formula, space group, theory, remark, ω_max(Γ) [cm-1], observed
Eu2GeS4, P21, r2SCAN meta-GGA, without LO-TO splitting, 399, -
PrMnGeO₅, P1̄, r²SCAN+U, without LO-TO splitting, 797, -
MnGe₂Te₂F₂, P4̄m2, r2SCAN meta-GGA, has imaginary modes; without LO-TO splitting, 266, -
SnV₄S₈, F4̄3m, r²SCAN+U, without LO-TO splitting, 402, -
CeAu₂Al₂, P4/nmm, r2SCAN meta-GGA, without LO-TO splitting, 321, -
CaCO₃, P2₁, r2SCAN meta-GGA, has imaginary modes; without LO-TO splitting, 1498, "CaCO3 (Pnma): highest zone-centre phonon 1575 cm⁻¹ (298 K, Raman spectroscopy)"
VW₂Se₂S₄, P3m1, r²SCAN+U+rVV10, without LO-TO splitting, 434, -
Sr2YNbO6, C2/m, r2SCAN meta-GGA, has imaginary modes; without LO-TO splitting, 792, -
Zn₃Al₂SeS₅, R3, r2SCAN meta-GGA, without LO-TO splitting, 438, -
Y₂(CO₃)₂(C₂O₄)·2H₂O, Cmcm, r²SCAN+rVV10, has imaginary modes; without LO-TO splitting, 3531, -
V₄AlC₃ MAX phase, -, r2SCAN meta-GGA, without LO-TO splitting, 735, -
AgCuCrF₆, C2/c, r²SCAN+U, without LO-TO splitting, 579, -
Ba3U2VS9, P-3m1, r²SCAN+rVV10, has imaginary modes; without LO-TO splitting, 413, -
Ti4P3, I-43d, r2SCAN meta-GGA, without LO-TO splitting, 403, -
NaVO(PO4), Pnma, r²SCAN+U, without LO-TO splitting, 1134, -
LuCuW₂O₈, P2/c, r2SCAN meta-GGA, without LO-TO splitting, 881, -
α-CrF₄, -, r²SCAN+U+rVV10, without LO-TO splitting, 823, -
AgBi₂SbO₆, R3, r2SCAN meta-GGA, without LO-TO splitting, 624, -
Ba₂BiIrO₆, P1̄, PBEsol+U, without LO-TO splitting, 677, -
AuAlTe, C2/m, r²SCAN+rVV10, without LO-TO splitting, 342, -
ZnMnSn₂O₆, R3, r²SCAN+U, without LO-TO splitting, 624, -
Bi₂Sn₂Te₅, P3̄m1, r²SCAN+rVV10, without LO-TO splitting, 160, -
Ce3Ga, Pm-3m, r2SCAN meta-GGA, has imaginary modes; without LO-TO splitting, 123, -
Ba₄SiAs₄, P4̄3n, r²SCAN+rVV10, without LO-TO splitting, 349, -